Calculated properties

r2SCAN meta-GGA gives ordered TbSe₀.₅S₀.₅ (R3̄m) (remark: 4f moments left out) a total magnetic moment per atom of 0.0 μB/atom.
r2SCAN meta-GGA gives PtTe₅ (P2₁/m) a ρ of 7.56 g/cm³, an atomization energy per atom of 3.01 eV/atom and a N(E_F) of 0.174 per eV per atom.
r2SCAN+U predicts that BaCu₂V₂O₈ (I4̄2d) has a formation energy of -2.1 eV/atom.
r2SCAN meta-GGA predicts that Ti₂Ni₂In (101) (P4₂/mnm) (without spin polarization) has a work function of 4.1 eV.
r2SCAN+U, with HSE06's ε∞ predicts that Ba₂Mo₃O₁₀ (C2/m) has a frequency of the highest optical mode at the Γ point (LO–TO splitting included) of 874 cm^-1 and a wavenumber span over which the real part of the dielectric function ε_1 is negative, within 770 to 1250 cm⁻¹ of 0 cm^-1.
r2SCAN meta-GGA gives ordered Ti₂Ga₂.₅Al₀.₅ (100) (P4/m) a surface energy per unit area of 1.7 J m-2.
r2SCAN+rVV10 gives Sc₃ZrO (P4/mmm) a formation energy of -1.2 eV/atom.
HSE06 hybrid DFT gives LuTaO₄ (P2/c) a static relative permittivity of 20. Experimentally, LuTaO4 (P2/c) has a static permittivity of 16.2 (M'-type fergusonite, P2/a, ceramic, 300 K, infrared reflectivity fit).
r2SCAN meta-GGA gives Hf₇Rh₃ (P4/mmm) a ρ of 13.69 g/cm³, an E_hull (compound itself excluded from the hull) of 9 meV per atom, an atomization energy per atom of 6.70 eV/atom and a N(E_F) of 0.86 per eV per atom.
r2SCAN meta-GGA gives Li₂Zn₃F₈ (P4₃32) (temperature: 300) a lattice thermal conductivity along [001] at 300 K obtained by solving the BTE with r2SCAN force constants of 2.70 W/mK.
r2SCAN meta-GGA gives the (20-1) surface of Sc2ZnSi2 (C2/m) a surface energy per unit area of 1.2 J m-2.
r2SCAN meta-GGA gives the (001) surface of Ca2AlO4 (I4/mmm) a valence band maximum below the vacuum level of 4.2 eV.